{"formula": "MgO₆Si₂Zn", "sg": "No. 15", "xc": "DFT-PBEsol", "mean high-frequency relative permittivity": 3.046, "zero-frequency electronic refractive index (directional average)": 1.745}
{"formula": "β-N₄Si₃(0001) slab", "case": "t_film = 4.4 Å", "xc": "DFT (LDA)", "electron affinity (EA) [eV]": 4.86, "observed": "N4Si3 (amorphous): electron affinity = 2.1 eV"}
{"formula": "Ge₂Sb₂Te₅(010) slab", "sg": "No. 8", "case": "t_film = 9.0 Å", "xc": "DFT-PBEsol", "workfunction [eV]": 4.66, "observed": "Ge2Sb2Te5 (metastable rock salt, Fm-3m): work function = 5.1 eV (film, (111) face, laser photoemission)"}
{"formula": "Na₂PtO₂ (sodium platinum oxide)", "sg": "No. 71", "case": "(010)-oriented surface, t_film = 7.0 Å", "xc": "PET-OMAD-S (machine-learned potential)", "γ_surf [J/m²]": 0.69}
{"formula": "Cl₄I₂Li₃Na₃(110) slab", "sg": "No. 10", "case": "t_film = 10.4 Å", "xc": "DFT-PBEsol", "calculated bandgap [eV]": 3.31}
{"formula": "Hf2Ti2AuZn", "sg": "Cm", "xc": "PW91", "volume per atom [Å3/atom]": 18.5}
{"formula": "NiCu intermetallic", "sg": "No. 129", "case": "(001)-oriented surface, t_film = 21.1 Å", "xc": "DFT-PBEsol", "γ_surf [J/m²]": 1.82}
{"formula": "RhCoAl2", "sg": "P4/mmm", "xc": "DFT (r2SCAN)", "E_form [eV atom⁻¹]": -0.87}
{"formula": "Cu₆S₅Se", "sg": "No. 156", "case": "neutral S vacancy defect (site 2 of 5), cell size N_atoms = 36", "xc": "DFT-PBEsol", "average outward displacement of the defect's nearest neighbors [Å]": -0.561, "maximum change in position of a host atom [Å]": 1.766}
{"formula": "Pb₃S₄SeSn₂", "sg": "No. 8", "case": "neutral Sn-on-Pb antisite (site 3 of 3), cell size N_atoms = 30", "xc": "DFT-PBE", "average outward displacement of the defect's nearest neighbors [Å]": -0.041, "maximum change in position of a host atom [Å]": 0.090}
{"formula": "SSeSn", "sg": "No. 164", "case": "atomically thin sheet, 3-layer stack", "xc": "PBE0@PBE", "remark": "doubtful", "IP [eV]": 7.15}
{"formula": "BrSbSn₂", "sg": "No. 166", "xc": "WC", "calculated bandgap [eV]": 0.00}